First-principles data

CaSnO3 in I4/mcm, on the lattice of SrSnO3
functional: hybrid DFT (HSE06)
calculated smallest direct gap: 3.395 eV

Fe3Pd in P2/m
functional: PBEsol+DMFT
maximum PM-phase persistent d-shell moment: 2.288 μ_B
max. instantaneous d moment: 2.622 μ_B

Hf<sub>2</sub>NbS<sub>3</sub>Te<sub>3</sub> in P3m1, biaxial ε<sub>∥</sub> = -1%, (0001) plane
functional: EV93
density of states within about 0.2 eV of the Fermi energy: 0.501 states/eV per atom

MgZn3S2TeSe in Pm
functional: DFT (r2SCAN)
cell parameter a: 6.531 Å
b-axis lattice constant: 4.032 Å
cell parameter along the c axis: 7.067 Å
mass density: 4.382 g/cm3
mean distance to the closest neighbouring atom: 2.409 Å
conventional unit cell angle β: 90.15 deg

CS<sub>14</sub> in R-3m, at p = 4 GPa
functional: HSE06+D3
cell parameter a: 10.12 Å
cell parameter along the c axis: 10.83 Å
mass density: 2.387 g/cm3
mean distance to the closest neighbouring atom: 1.928 Å
minimum first-shell distance around S: 1.540 Å
longest S–X distance (X = first-shell neighbor): 2.026 Å
lab value: CS14 (R-3m) at ambient pressure: a = 10.668, c = 11.551 Å (diffraction)

GaAl6BN8 in P3m1
functional: hybrid DFT (HSE06)
enthalpy of formation: -1.2 eV atom⁻¹

Ru-Co-Cu-Al compound RuCoCuAl in P4mm
functional: rMS-RPBEl
remark: doubtful: it includes the strain energy of another functional's geometry
enthalpy of formation: -0.1 eV atom⁻¹

lanthanum platinum lead silicide LaPtPb<sub>2</sub>Si in I4mm, [110] axis strained by +2.4%, remaining dimensions unchanged
functional: OFR2
density of states within about 0.2 eV of the Fermi energy: 0.312 states/eV per atom

magnesium cadmium manganese telluride MgCdMn<sub>2</sub>Te<sub>4</sub> in R3m
functional: DFT-PBEsol
remark: not the ground state
net spin moment: 1.2 μ_B/atom

Mg-Mn-Rh-Pt compound MgMnRhPt in F-43m
functional: DFT (r2SCAN)
cell parameter a: 6.171 Å
mass density: 10.66 g/cm3
mean distance to the closest neighbouring atom: 2.672 Å

iron gallium sulfide Fe<sub>2</sub>Ga<sub>2</sub>S<sub>5</sub> in P6<sub>3</sub>/mmc
functional: rev-vdW-DF2
density of states within about 0.4 eV of the Fermi energy: 0.421 states/eV per atom

Pt-Zn compound PtZn<sub>3</sub> in I4/mmm
functional: HSE12
incompressibility: 139 GPa

Ni<sub>3</sub>N (trinickel nitride) in P6<sub>3</sub>22
functional: r2SCAN+rVV10
density of states within about 0.2 eV of the Fermi energy: 0.569 states/eV per atom

calcium titanium hydride CaTiH<sub>5</sub> in Imma
functional: DFT-PBEsol
density of states within about 0.4 eV of the Fermi energy: 0.294 states/eV per atom
spin polarization near E<sub>F</sub>: 25.34 %
largest local spin magnetic moment μ<sub>spin</sub>: 0.403 μ_B

barium manganese silicide BaMn<sub>2</sub>Si<sub>2</sub> in I4/mmm
functional: DFT (r2SCAN)
remark: doubtful: it relaxed to a cell whose proportions differ from the given one's by over 8%
lowest ω<sub>opt</sub>(Γ) (< 0 if imaginary): 122.0 cm⁻¹

HfTaSi<sub>2</sub>C<sub>4</sub> in P3m1
functional: DFT-PBEsol
density of states within about 0.2 eV of the Fermi energy: 0.372 states/eV per atom

Li-Nb-Fe-Sn compound LiNbFeSn in F-43m, biaxial ε<sub>∥</sub> = +1%, (001) plane
functional: DFT-PBEsol
energy relative to the unstrained structure: 2.223 meV/atom
average in-plane stress (tensile positive): 2.674 GPa

Cr-Co-Pt compound CrCoPt<sub>6</sub> in P4mm
functional: MACE-MPA-0 (machine-learned potential)
volume per atom: 15 Å^3/atom

GaB<sub>5</sub>P<sub>6</sub> in P3m1
functional: DFT (r2SCAN)
cell parameter a: 3.281 Å
cell parameter along the c axis: 16.58 Å
mass density: 3.328 g/cm3
mean distance to the closest neighbouring atom: 2.001 Å
minimum first-shell distance around B: 1.962 Å
longest B–X distance (X = first-shell neighbor): 2.003 Å

MnSiAl<sub>2</sub> in I4/mmm
functional: DFT (LDA)
remark: doubtful
incompressibility: 115 GPa

Ca-Ti-Ir-Al compound CaTiIrAl in F-43m
functional: N12
remark: doubtful
static k value: 47

Cr-Co compound CrCo<sub>3</sub> in Pmmm
functional: MACE-MPA-0 (machine-learned potential)
remark: without LO-TO splitting
highest phonon wavenumber at q = 0 (without LO–TO splitting): 213 cm⁻¹

gallium aluminum arsenide Ga<sub>3</sub>AlAs<sub>4</sub> in P3m1
functional: DFT-PBEsol
volume per atom: 23 Å^3/atom

niobium vanadium oxide NbV<sub>2</sub>O<sub>6</sub> in P4<sub>2</sub>/mnm, with the lattice vectors of NbMo<sub>2</sub>O<sub>6</sub>
functional: DFT (r2SCAN)
density of states within about 0.4 eV of the Fermi energy: 0.299 states/eV per atom
spin polarization near E<sub>F</sub>: 99.86 %
largest local spin magnetic moment μ<sub>spin</sub>: 1.455 μ_B

La2SiO5 in C2/c, -3% biaxial strain in the (001) plane
functional: DFT (r2SCAN)
cell parameter a: 11.09 Å
b-axis lattice constant: 11.50 Å
cell parameter along the c axis: 11.86 Å
mass density: 5.151 g/cm3
mean distance to the closest neighbouring atom: 1.891 Å
minimum first-shell distance around Si: 1.617 Å

L12 Ni<sub>3</sub>Ge
functional: hybrid DFT (HSE06)
enthalpy of formation: -0.2 eV atom⁻¹
lab value: formation enthalpy = -117 kJ/mol

manganese nickel silicide Mn<sub>3</sub>NiSi<sub>4</sub> in R3
functional: rMS-RPBEl
remark: doubtful: it includes the strain energy of another functional's geometry
enthalpy of formation: -0.4 eV atom⁻¹

C<sub>14</sub>H<sub>14</sub>N<sub>4</sub>O<sub>4</sub> in P-1, biaxial ε<sub>∥</sub> = +4.5%, (100) plane
functional: GAM
calculated smallest direct gap: 1.714 eV

fct CoPt, [100], [001] shear strain component = +2.25%
functional: hybrid DFT (HSE06)
remark: doubtful: it relaxed to a cell whose proportions differ from the given one's by over 8%
calculated band gap: 0.0 eV
lab value: unstrained CoPt (phase not stated): band gap = 0 eV (metallic, no gap)

CrV<sub>2</sub>CN<sub>2</sub> in I4/mmm
functional: PET-OMat-S (machine-learned potential)
remark: not the ground state
C44: 112.4 GPa
ν (Hill average): 0.279
longitudinal wave speed c<sub>L</sub> in a polycrystal: 8.537 km s⁻¹
v<sub>t</sub> (polycrystal): 4.724 km s⁻¹
elastic-constant Debye temperature T<sub>D</sub>: 760.5 K

beryllium copper indium telluride Be<sub>2</sub>CuInTe<sub>4</sub> in I-42m
functional: DD-r2SCANH
calculated band gap: 1.6 eV

Cs<sub>2</sub>SiH<sub>6</sub> in Fm-3m
functional: PET-OMAD-S (machine-learned potential)
modulus of rigidity (Hill average): 8.01 GPa
Hill Young's modulus E<sub>H</sub>: 20.65 GPa
C11: 26.15 GPa
C12: 11.30 GPa
C44: 8.43 GPa
ν (Hill average): 0.288